First-principles data

crystal; space group; system; measured; functional; remark; result
thortveitite-type Mn2As2O7; -; -; -; HSE06; not the ground state; maximum local spin moment 4.444 Bohr magnetons
AgFeO2; I-42d; -; -; AM05; -; maximum local spin moment 3.499 Bohr magnetons
GdCuOSe; P4/nmm, #129; under uniaxial strain of +2.25% in the [100] direction; -; HSE06; -; "maximum local spin moment 6.931 Bohr magnetons; strain energy Es 3.868 meV/atom; tension-positive uniaxial stress 3.246 GPa"
Mn2Fe2N; P4/mmm, #123; -; -; r2SCAN; doubtful; maximum local spin moment 3.143 Bohr magnetons
Cs2MoOBr5; I4mm, #107; in the unit cell of Cs2MoOCl5; -; PBEsol; -; maximum local spin moment 0.430 Bohr magnetons
InFeB2O6; R-3, #148; -; -; r2SCAN; not the ground state; maximum local spin moment 4.134 Bohr magnetons
NdNi4In; F-43m, #216; -; -; PBEsol; -; maximum local spin moment 3.026 Bohr magnetons
ilmenite-type MnGeO3; R-3; -; ordered moment = 4.6 μB (for Mn, 4.2 K, time-of-flight neutron powder diffraction); BLYP; -; maximum local spin moment 4.465 Bohr magnetons
CaNi4O8; R-3m, #166; (0001) biaxial strain, ε = +0.5%; -; optB86b-vdW+U; -; maximum local spin moment 1.782 Bohr magnetons
MoVTe4; P-6m2; -; -; HSE06; -; maximum local spin moment 1.439 Bohr magnetons
Cs2MnF2Cl4; I4/mmm; -; -; HSE06; -; maximum local spin moment 2.833 Bohr magnetons
ilmenite-type MnNiO3; R-3; -3% biaxial strain in the (0001) plane, other dimensions held; unstrained MnNiO3 (R-3): ordered moment = 2.2 μB (for Mn, neutron diffraction); r2SCAN+rVV10; -; maximum local spin moment 2.451 Bohr magnetons
Hf2VSSe5; P3m1, #156; in the unit cell of Hf2SnSSe5; -; HSE06; -; maximum local spin moment 1.358 Bohr magnetons
FeNi2HgN; P4/mmm, #123; -; -; r2SCAN; -; maximum local spin moment 2.582 Bohr magnetons
Ca2IrNiO6; I4/m, #87; -; -; HSE06; doubtful: the run may have ended in a false, metastable or unconverged electronic or spin state; maximum local spin moment 1.036 Bohr magnetons
Sr2MnI6; P-31m; -; -; r2SCAN+rVV10; -; maximum local spin moment 4.667 Bohr magnetons